With PBEsol, we obtain for In2PAs (P-4m2) a V/N of 26.6 Å³ per atom.
Calculations on Mg6SSe5 (P3m1) with AM05 yield a heat of formation of -1.24 eV/atom.
With PET-OMat-S (machine-learned potential), we obtain for W2Mo2S7Se (P3m1) (remark: doubtful: it includes the strain energy of another functional's geometry) a heat of formation of -0.79 eV/atom.
With MACE-MPA-0 (machine-learned potential), we obtain for Ta2NbSi6 (C222) a V/N of 14.5 Å³ per atom.
Calculations on Pd3Fe2Mn (P4/mmm) with PBE yield a mean density of states in a window of roughly ±0.2 eV centred on EF of 0.725 states/eV per atom, a spin polarization near the Fermi level of -61.10 % and a maximum site-projected spin moment of 3.800 Bohr magnetons.
With LDA, we obtain for PtHfS2Se2 (P2/m) (remark: doubtful: it includes the strain energy of another functional's geometry) a heat of formation of -0.91 eV/atom.
Calculations on PtPdSi2 (Pmn2_1) (ε_biax = +3% in the (001) plane, all other strains zero) with PBE yield a calculated VBM–CBM gap of 0.00 eV.
Calculations on NaBiZr2O6 (R3) (+2% biaxial strain in the (10-10) plane, other dimensions held) with HSE06@PBE yield a calculated VBM–CBM gap of 4.79 eV.
Calculations on AlZr2 (I4/mcm) (+1% (001) biaxial strain) with PBE yield a mean density of states in a window of roughly ±0.2 eV centred on EF of 1.157 states/eV per atom.
Calculations on TiSi2O6 (C222) with PBE+U yield a V/N of 16.1 Å³ per atom.
With PBEsol, we obtain for Al3Ga3Zr2 (I-4m2) a mean density of states in a window of roughly ±0.2 eV centred on EF of 0.254 states/eV per atom.
With PBEsol, we obtain for cubic zirconium(III) nitride (-1% uniaxial deformation along [110]) a V/N of 11.7 Å³ per atom. When unstrained ZrN (Fm-3m) is measured, the volume is 11.99 Å³/atom (diffraction).
Calculations on SnGeTe2 (P4/mmm) (+1% (001) biaxial strain) with PBE yield an E_strained − E_unstrained of 2.081 meV atom⁻¹ and an avg. in-plane stress (+ = tension) of 1.220 GPa.
With PBEsol+D3(BJ), we obtain for SnLiKN2 (P-4m2) a softest optical mode frequency at q = 0 (negative if unstable) of 96.55 cm⁻¹.
With PET-OMAD-S (machine-learned potential), we obtain for Cs2AuTlI6 (P4/mmm) a V/N of 41.6 Å³ per atom.
With PET-OMat-S (machine-learned potential), we obtain for Pb4Sn4C5Ge3 (P3m1) (remark: doubtful: it includes the strain energy of another functional's geometry) a heat of formation of 0.90 eV/atom.
Calculations on copper(I) chromite (CuCrO2) (C2/m) (constrained to the PdCrO2 lattice) with PBEsol yield a maximum site-projected spin moment of 2.236 Bohr magnetons. In the lab, CuCrO2 (R-3m) shows an ordered moment of 2.8 μB (for Cr, give or take 0.2, the largest moment of an elliptical helix, at 5 K, by neutron diffraction, on a single crystal).
With LDA, we obtain for Ta5WN6 (P-31m) a mean density of states in a window of roughly ±0.4 eV centred on EF of 0.288 states/eV per atom.
Calculations on a sheet of Ga2SeTe2 with RPBE yield a calculated VBM–CBM gap of 0.00 eV.
With rev-vdW-DF2, we obtain for AlBN2 (Amm2) a calculated smallest valence-to-conduction band gap at the same k-point of 3.027 eV.
With PBE, we obtain for copper indium oxide (CuInO2) (P4mm) a V/N of 13.4 Å³ per atom. In experiments on CuInO2 (R-3m), the volume is 13.60 Å³/atom (diffraction).
With PBEsol, we obtain for LiKSb2F12 (R-3m) a CBM effective mass of 1.03 m₀.
Calculations on Cu2MnRb3F9 (P4/mmm) with PBE+U yield a magnetic moment of 0.20 μ_B/atom.
With PBEsol, we obtain for GeSi3O8 (C2) (-2.25% (001) biaxial strain) a V/N of 14.1 Å³ per atom.
With LDA, we obtain for Pd6FeCr (I4mm) (+0.75% uniaxial deformation along [110]) (remark: doubtful: the cells may be in different spin or electronic states, so their differences needn't come from the stated change) a mean lateral strain ε_lat of 0.472 %.
With SevenNet-0 (machine-learned potential), we obtain for HgPb2F6 (I4/mmm) (remark: without LO-TO splitting) a highest phonon wavenumber at q = 0 (without LO–TO splitting) of 384 cm⁻¹.
With PBEsol, we obtain for HfSiC2 (R3m) a V/N of 13.0 Å³ per atom.
Calculations on Ru4NbTa3 (Pmmm) (pressure: 1.5 GPa) with BLYP yield a mean density of states in a window of roughly ±0.2 eV centred on EF of 0.893 states/eV per atom.
Calculations on TaNbO5 (P21/m) (-1.5% biaxial strain in the (001) plane) with PBE0@PBE yield a calculated smallest valence-to-conduction band gap at the same k-point of 5.183 eV.
With PBEsol, we obtain for pyrite-type osmium diselenide a heat of formation of -0.25 eV/atom. Experimentally, it has a formation enthalpy of -136 kJ/mol (powder, 298 K, torsion effusion decomposition pressures).
Calculations on magnesium dioxide (MgO2) (R-3m) (+1.8% [1-100]/[0001] shear strain) with mBJ yield a calculated VBM–CBM gap of 4.79 eV. Measurements on MgO2 (Pa-3) find an optical gap of 4.41 eV (nanostructure, UV-Vis absorption).
With PBE, we obtain for Pt3CoSi8 (Cmmm) (constrained to the CoNi3Si8 lattice) a mean density of states in a window of roughly ±0.4 eV centred on EF of 0.133 states/eV per atom.